Calculated properties

| crystal | space group | system | experiment | theory | result |
|---|---|---|---|---|---|
| In2Pd | I4/mcm | - | - | PBEsol | E_form -0.4 eV per atom |
| CuPd2Hf | I4/mmm | - | - | PET-OMat-S (machine-learned potential) | polycrystalline shear modulus in the Voigt-Reuss-Hill approximation 65.23 GPa; polycrystalline Young's modulus (Hill) 172.6 GPa; elastic stiffness c11 209.0 GPa; elastic stiffness c12 150.7 GPa; elastic stiffness c13 126.3 GPa; elastic stiffness c33 239.1 GPa |
| c-boron nitride | - | +2% axial strain in the [001] direction | unstrained BN (F-43m): volume 5.91 Å³/atom (diffraction) | PET-MAD-S 1.6 (machine-learned potential) | mean atomic volume 6 A^3/atom |
| ordered AgGaSe0.5S0.5Te | C2 | (001)-plane biaxial strain: +0.5% | - | evGW0@r2SCAN | calculated electronic band gap 1.4 eV |
| TaNbSb2O10 | Amm2 | - | - | HISS | mean atomic volume 17 A^3/atom |
| Sc2LaH3At6 | Cm | - | - | r2SCAN+D3(BJ) | minimum optical phonon frequency ω_min at the Γ point (imaginary modes negative) 48.71 cm-1 |
| CuPdLa2Ge2 | P-6m2 | - | - | r2SCAN+SOC | near-Fermi-level density of states (DOS, window half-width ≈ 0.2 eV) 0.488 states/eV per atom |
| CaCu2Al | P63/mmc | - | - | HSE06 | mean atomic volume 20 A^3/atom |